First-principles data

Q: What does MACE-MPA-0 (machine-learned potential) give for HfWO4 [Pc, No. 7] (biaxially strained by -1.5% in the (100) plane)?
A: The atomic volume is 12 Å³ per atom.

Q: What does GGA-PBEsol give for ordered Sn0.5Ge0.5 [I-4m2, No. 119] (biaxially strained by +1% in the (110) plane)?
A: The D(E) averaged from about 0.2 eV below to about 0.2 eV above EF is 0.463 states/eV per atom and the ⟨vF⟩ is 11.98 10⁵ m/s.

Task: estimate the LAK result for CdBe3Te4 [Cm, No. 8] (remark: doubtful: it includes the strain energy of another functional's geometry).
Answer: E_form -0.3 eV atom⁻¹

Q: What does GGA-PBE give for Pb2TiTaO6 [P4/mmm, No. 123]?
A: The atomic volume is 13 Å³ per atom.

Measurements on PbTe (Fm-3m) find a hole mass of 0.14 m_e (halite, density-of-states).
Q: What does GGA-PBEsol give for rock-salt PbTe [Fm-3m]?
A: The direction-averaged hole mass mh (harmonic mean) is 0.092 mₑ.

Q: What does r2SCAN+rVV10 give for MnFePd3Ni3 [P-4m2, No. 115]?
A: The magnetic moment is 1.3 μB/atom.

Task: estimate the PET-MAD-S 1.6 (machine-learned potential) result for ordered Sc0.25Al0.75N [Pm-3m, No. 221] (+1% uniaxial strain parallel to [110]).
Answer: total energy per atom referenced to zero strain 1.367 meV per atom and tension-positive uniaxial stress 4.770 GPa

Task: estimate the PBE+D3(BJ) result for WReSe2Te2 [P3m1, No. 156].
Answer: lattice constant a 3.367 angstrom, unit-cell parameter c 13.28 angstrom, crystal density 9.978 g/cm3 and ⟨dNN⟩ 2.592 angstrom

Q: What does MACE-MPA-0+D3(BJ) (machine-learned potential) give for ordered W0.25Mo0.75S1.75Te0.25 [P3m1, No. 156] (biaxially strained by +1% in the (0001) plane)?
A: The atomic volume is 19 Å³ per atom.

Q: What does r²SCAN give for AgAlSeS [I212121, No. 24]?
A: The E_form is -0.8 eV atom⁻¹.

Q: What does SevenNet-0 (machine-learned potential) give for NaInF4 [R-3m, No. 166]?
A: The atomic volume is 13 Å³ per atom.

Task: estimate the GGA-PBE result for ordered Mg0.4Cd0.4Hg0.2Se [P3m1, No. 156] (biaxially strained by +1.5% in the (11-20) plane).
Answer: lattice constant a 4.383 angstrom, unit-cell parameter c 35.76 angstrom, crystal density 4.925 g/cm3, ⟨dNN⟩ 2.657 angstrom, distance from selenium to the closest atom in its first coordination shell 2.616 angstrom and longest Se bond length in the first coordination shell 2.730 angstrom

Task: estimate the GGA-PBE result for Cr3Si-type V3As.
Answer: lowest Γ-point phonon frequency excluding acoustic modes (imaginary reported as negative) 144.5 cm-1

Task: estimate the GGA-PBE result for Re2MoO9 [P4/mmm, No. 123] (biaxially strained by -1.2% in the (001) plane).
Answer: lattice constant a 3.754 angstrom, unit-cell parameter c 11.44 angstrom, crystal density 6.311 g/cm3, ⟨dNN⟩ 1.878 angstrom, distance from rhenium to the closest atom in its first coordination shell 1.874 angstrom and longest Re bond length in the first coordination shell 1.908 angstrom

Task: estimate the PBE0 result for AgCu3O2 [Cmce, No. 64].
Answer: calculated band-gap energy 2.6 eV

Q: What does GGA-PBEsol give for PbZnSe2 [R-3m, No. 166] (biaxially strained by -2.4% in the (0001) plane)?
A: The total energy per atom referenced to zero strain is 8.106 meV per atom and the average in-plane stress (tensile positive) is -2.382 GPa.

Q: What does PET-OMat-S (machine-learned potential) give for an isolated sheet of TiSnS4?
A: The E_form is -0.8 eV atom⁻¹.

Q: What does GGA-PBEsol give for NbRe3 [Cmmm, No. 65]?
A: The D(E) averaged from about 0.2 eV below to about 0.2 eV above EF is 0.970 states/eV per atom and the ⟨vF⟩ is 5.282 10⁵ m/s.

Q: What does GGA-PBEsol give for CdZn3S4 [P-43m]?
A: The incompressibility is 74 GPa.

Task: estimate the r²SCAN result for SnSi3CGe3 [Pmm2, No. 25].
Answer: lattice constant a 3.759 angstrom, cell length b 7.710 angstrom, unit-cell parameter c 5.349 angstrom, crystal density 4.638 g/cm3, ⟨dNN⟩ 2.218 angstrom and distance from tin to the closest atom in its first coordination shell 2.541 angstrom

Task: estimate the PET-OMat-S (machine-learned potential) result for ordered Ga0.5Al1.5BAs3 [Cm, No. 8] (-1.5% biaxial strain parallel to (001), zero out-of-plane strain).
Answer: total energy per atom referenced to zero strain 5.362 meV per atom and average in-plane stress (tensile positive) -2.964 GPa

Task: estimate the GFN1-xTB (tight binding) result for GeSi5C6 [P3m1, No. 156].
Answer: atomic volume 11 Å³ per atom

Q: What does GGA-PBEsol give for ordered Ta0.5Nb0.5As0.5P0.5 [Imm2, No. 44] (+1.6% uniaxial strain parallel to [010])?
A: The calculated band-gap energy is 0.0 eV.

Q: What does PBE0@PBE give for ordered YIn0.5Ga0.5O3 [P-6m2, No. 187]?
A: The calculated band-gap energy is 4.6 eV.

Q: What does HSE06@PBE give for a sheet of Ge2SSe?
A: The calculated minimum direct energy gap is 1.891 eV.

Experimentally, In0.8Al0.2P (P63mc) has a band gap of 1.8 eV (nanostructure, 300 K, broad cathodoluminescence peak assigned to the shell).
Task: estimate the GGA-PBEsol result for ordered In0.8Al0.2P [R3m, No. 160].
Answer: calculated band-gap energy 0.8 eV

Task: estimate the GGA-PBE result for HfNb3Si3Ge [Pm, No. 6].
Answer: distance from germanium to the closest atom in its first coordination shell 2.538 angstrom and longest Ge bond length in the first coordination shell 2.885 angstrom

Experimentally, BaRuO3 (R-3m) has a volume of 13.78 Å³/atom (diffraction).
Task: estimate the GGA-PBEsol result for cubic barium ruthenate.
Answer: atomic volume 13 Å³ per atom

Q: What does PBE0 give for ordered Cs0.5Rb0.5GeBr3 [Pm, No. 6]?
A: The calculated band-gap energy is 4.7 eV.

Q: What does GGA-PBEsol give for GaScN2 [P3m1]?
A: The static dielectric constant is 13.

Measurements on Ge3N4 (Fd-3m) find a highest zone-centre phonon of 856 cm⁻¹ (powder, Raman spectroscopy).
Q: What does GGA-PBE give for beta-germanium(IV) nitride [P63/m, No. 176] (remark: without LO-TO splitting)?
A: The highest Γ-point phonon frequency is 867 cm-1.

Task: estimate the PBEsol+D3(BJ) result for ordered GaP0.5As0.5 [P3m1, No. 156].
Answer: Debye temperature ΘD from the average sound velocity 371.6 K